With PBE, we obtain for sulvanite NbCu3Te4 a mean atomic volume of 27.1 Å³/atom.
With PBEsol, we obtain for zincblende indium(III) antimonide [F-43m, #216] a mean atomic volume of 34.7 Å³/atom. Experiment gives it a volume of 34.12 Å³/atom (diffraction).
Calculations on C15 Ir2Ca [Fd-3m, #227] with PBE yield a mean atomic volume of 18.2 Å³/atom.
Calculations on face-centered cubic iridium (biaxial ε∥ = -3%, (001) plane) with PET-OMat-S (machine-learned potential) yield a mean atomic volume of 14.0 Å³/atom. As measured, unstrained Ir (Fm-3m) has a volume of 14.15 Å³/atom (diffraction).
With PET-OMat-S (machine-learned potential), we obtain for Al2InPAs2 [I-4m2, #119] a mean atomic volume of 24.4 Å³/atom.
With PBEsol, we obtain for MgAgAs [F-43m] a mean atomic volume of 19.8 Å³/atom. Measurements on it find a volume of 20.25 Å³/atom (diffraction).
With r2SCAN, we obtain for face-centered cubic elemental silver (biaxial ε∥ = +0.75%, (001) plane) (remark: doubtful: the k-mesh, or the interpolation on it, may be too coarse) a mean atomic volume of 17.3 Å³/atom. In the lab, unstrained Ag (Fm-3m) shows a volume of 17.06 Å³/atom (diffraction).
Calculations on titanium(II) chloride [Fm-3m, #225] with PBE yield a mean atomic volume of 20.4 Å³/atom.
Calculations on atokite (SnPd3) with PBEsol yield a mean atomic volume of 15.7 Å³/atom. As measured, it has a volume of 15.61 Å³/atom (diffraction).
With PET-OMat-S (machine-learned potential), we obtain for zincblende SiGe [F-43m, #216] (biaxial ε∥ = +1%, (001) plane) a mean atomic volume of 22.2 Å³/atom.
With PBEsol, we obtain for antifluorite Li2Se [Fm-3m] (+2% biaxial strain in the (111) plane) a mean atomic volume of 18.1 Å³/atom. Experimentally, unstrained Li2Se (Fm-3m) has a volume of 18.05 Å³/atom (diffraction).
With AM05, we obtain for magnesium germanium nitride [P3m1, #156] a mean atomic volume of 12.3 Å³/atom.
Calculations on ScInAlN3 [P3m1] with LDA yield a mean atomic volume of 10.4 Å³/atom.
With LDA, we obtain for face-centered cubic palladium (at 5 gigapascals) a mean atomic volume of 13.9 Å³/atom. In experiments on Pd (Fm-3m) at ambient pressure, the volume is 14.71 Å³/atom (diffraction).
With PBEsol, we obtain for CsLuS2 [R-3m] a mean atomic volume of 26.8 Å³/atom.
With PET-OMAD-S (machine-learned potential), we obtain for Ta3Au [Fm-3m] a mean atomic volume of 17.3 Å³/atom. In the lab, Ta3Au (Pm-3n) shows a volume of 17.78 Å³/atom (diffraction).